Within r2SCAN, Y2Mg2Ru [I4/mmm] is found to have a formation energy of -0.25 eV atom⁻¹.
Within PBEsol, ZrSiSe [P4/nmm, no. 129] is found to have an electron-phonon resistivity at 300 K of 19.9 μΩ cm.
NaCaIBr2 [C2/m] was studied in r²SCAN+rVV10, where its m*_DOS,e equals 0.89 m0, its smallest principal value of the conduction-band effective mass tensor equals 0.53 m0, its electron effective mass in the heaviest direction equals 1.96 m0, its CB to CB+1 separation ΔE at the CBM k-point equals 0.66 eV, its hole DOS mass equals 18.67 m0 and its lowest hole effective mass in any crystal direction equals 13.69 m0.
Within r2SCAN, LaLuSc2O6 [Pmc21, no. 26] is found to have a V/N of 12.6 A^3/atom.
PbHSeBr [C2/m, no. 12] was studied in optB86b-vdW, where its V/N equals 25.5 A^3/atom.
Within r²SCAN+rVV10, ZrO2SCl4 [P-1] is found to have a magnetic moment of 0.00 μB per atom.
KLi2AlF6 [Imm2, no. 44] was studied in r²SCAN+rVV10, where its density equals 2.61 g cm⁻³, its energy relative to competing phases equals 48 meV per atom and its cohesive energy per atom equals 4.80 eV atom⁻¹.
ZrBe [Pm-3m, no. 221] was studied in r2SCAN, where its density equals 5.26 g cm⁻³, its cohesive energy per atom equals 4.87 eV atom⁻¹ and its density of states at the Fermi energy equals 0.152 per eV per atom.
Within r²SCAN+rVV10, Cs2SnGeBr6 [R3m, no. 160] is found to have a formation energy of -1.29 eV atom⁻¹.
Within HSE06, TlInCl2 [Pmma, no. 51] is found to have a calculated lowest direct bandgap of 1.70 eV.
Within PBE, LiRh2AgBi2 [P-3m1, no. 164] is found to have a magnetic moment of 0.00 μB per atom.
Within r²SCAN, for the best-conducting or the mean polarisation, perovskite CaMoO3 is found to have a ħω_p of the lowest plasmon (most conductive polarisation or polarisation average) of 2.32 eV.
RbSb(BF4)F3 [P21] was studied in HSE06, where its calculated E_gap equals 7.06 eV.
Within r²SCAN+rVV10 with independent particles and G0W0's gap, at 1064 nm, NaAsTe2 [R-3m] is found to have an optical birefringence at λ = 1064 nm (provided ħω is below the direct bandgap) of 1.261 and a refractive index at 1064 nm (for photon energies below the direct gap) of 4.74.
KTa3O5F6 [P-6, no. 174] was studied in r2SCAN, where its total (electronic + ionic) dielectric constant equals 18.7.
Within Boltzmann equation in PET-MAD (on a structure that the potential relaxed and DFT didn't), BiGa4AsTe4 [P3m1, no. 156] (temperature: 300) is found to have a κ-weighted median phonon MFP (MLIP, BTE, 300 K) of 121.8 nm.
Within r²SCAN+rVV10, Rb2GeBr2Cl2 [I4/mmm] is found to have a frequency of the lowest Γ-point optical mode of -17 cm^-1 and a wavenumber of the highest vibrational mode at the Brillouin zone center with TO–LO splitting of 220 cm^-1.
When NbN (phase not stated) is measured, the formation enthalpy is -56.2 kcal/mol (298 K). Within r²SCAN+rVV10, NbN [Fm-3m, no. 225] is found to have a formation energy of -1.19 eV atom⁻¹.
Within r2SCAN, AgZnPO4 [I-4, no. 82] is found to have a maximum thickness-mode coupling k_t² for longitudinal bulk acoustic waves of 7.8 %, a maximum longitudinal piezoelectric coefficient d33 of 17.9 pC/N, a maximum longitudinal piezoelectric constant e33 of 0.69 C/m², a maximum longitudinal piezoelectric voltage coefficient of 217.0 mV m/N, a piezoelectric d coefficient for hydrostatic loading of 0.0 pC/N and a maximum shear piezoelectric coefficient of 56.7 pC/N.
BaRh2 [Fd-3m, no. 227] (wavelength: 633, thickness: 10) was studied in PBEsol, where its lowest plasma energy ħω_p over all polarisations equals 3.77 eV, its reflectance (633 nm) equals 64 %, its −ε′/ε″ (633 nm) equals 0.38, its lightness L* equals 80, its CIE a* equals -1 and its b* equals 16.
NaLiCo2S4 [P-3m1, no. 164] (temperature: 300, bands: hse06, carriers: holes, doping: 19) was studied in strained cells' stresses (r²SCAN), where its longitudinal elastic modulus (AMSET input) equals 149 GPa.
Within r²SCAN+rVV10, PbSnSe2 [R-3m, no. 166] is found to have a formation energy of -0.55 eV atom⁻¹.
GaSe [P-3m1, no. 164] was studied in r²SCAN+D4, where its energy relative to competing phases equals 5 meV per atom.
In experiments on NiPdAs (majakite), the density is 10.5 g/cm³ (calculated from cell, X-ray). NiPdAs [P-62m, no. 189] was studied in r2SCAN, where its density equals 9.64 g cm⁻³, its energy relative to competing phases equals 27 meV per atom, its cohesive energy per atom equals 4.18 eV atom⁻¹ and its density of states at the Fermi energy equals 0.62 per eV per atom.
Within r²SCAN+rVV10, CaCoSi [P4/nmm, no. 129] is found to have a density of 3.91 g cm⁻³, a cohesive energy per atom of 4.49 eV atom⁻¹ and a density of states at the Fermi energy of 0.425 per eV per atom.
RaThTe4 [P21, no. 4] was studied in r²SCAN+rVV10, where its V/N equals 34.8 A^3/atom.
Experimentally, CuGa5Se8 (P-42m) has an electronic permittivity of 7 (polycrystal, 295 K, Sellmeier fit to ellipsometric refractive index). CuGa5Se8 [P-42m, no. 111] was studied in r2SCAN, where its electronic dielectric permittivity εel (r2SCAN meta-GGA) equals 7.75.
CsRbS [P4/nmm, no. 129] was studied in PBEsol, where its calculated lowest direct bandgap equals 2.13 eV.
NaNH2 [C2] was studied in r²SCAN+D3, where its magnetic moment equals 0.00 μB per atom.
Th2COCl2 [P-4m2, no. 115] was studied in r2SCAN, where its magnetic moment equals 0.00 μB per atom.
Within r2SCAN, Tl2HgBr4 [P21, no. 4] is found to have a high-frequency dielectric constant of 4.52.
LiScP2O7 [P21, no. 4] was studied in DD-r²SCANH, where its calculated E_gap equals 9.68 eV.